Compound	Symmetry	experiment	Theory	Remark	Bulk modulus B$_0$ [GPa]
Ca2AlTaO6	P4/mmm	-	DFT (LDA)	-	202
Cu$_4$Ni	R-3m	-	PET-OMat-S (machine-learned potential)	-	155
zinc-blende GaAs	F-43m	bulk modulus 74.9 GPa (300 K)	DFT-PBEsol	-	70
ordered GaP$_{0.75}$As$_{0.25}$	Cm	-	GFN1-xTB (tight binding)	-	66
Ge5Se2Te3	R-3m	-	PET-OMat-S (machine-learned potential)	-	46
hexagonal diamond Si	P6$_3$/mmc	Si (Fd-3m): bulk modulus 98 GPa (isothermal)	Tersoff (force field)	-	98
Zr$_2$Ba$_3$O$_7$	I4/mmm	-	SevenNet-0 (machine-learned potential)	-	116
SnGeSi$_4$N$_8$	Pm	-	SevenNet-l3i5+D3(BJ) (machine-learned potential)	-	168
AgAuPd$_2$	Fm-3m	-	DFT (LDA)	-	189
VTiCrN$_3$	P-3m1	-	PET-OMat-S (machine-learned potential)	-	251
Al$_2$AgCo	P4/mmm	-	PET-OMat-S (machine-learned potential)	-	100
MnFeCo6	P4/mmm	-	MACE-MPA-0 (machine-learned potential)	-	144
SnFe$_2$PbO$_6$	R3	-	PET-OMat-S (machine-learned potential)	-	129
ordered InP$_{0.5}$Sb$_{0.5}$	R3m	-	SevenNet-l3i5 (machine-learned potential)	-	43
Al$_3$NAs$_2$	I-4m2	-	DFT-PBEsol	-	95
B20 CoSi	-	bulk modulus 207 GPa	GFN1-xTB (tight binding)	-	195
pyrite-type PdS2	Pa-3	-	MACE-MPA-0 (machine-learned potential)	doubtful: the cell is unstable against strain in DFT	67
NiCo$_2$Fe$_3$	P4/mmm	-	PET-OMat-S (machine-learned potential)	-	164
TaWSe$_4$	P-3m1	-	rVV10	-	50
ZnPbSeTe	R3m	-	SevenNet-0 (machine-learned potential)	doubtful: the cell is unstable against strain in DFT	32
ScNi2	Fd-3m	-	PET-OMat-S (machine-learned potential)	-	143
CoAl2	I4/mmm	-	DFT-PBEsol	-	152
CuNiCo$_2$	P-6m2	-	MACE-MPA-0 (machine-learned potential)	-	188
Ge2N2O	Cmc21	-	DFT-PBEsol	-	80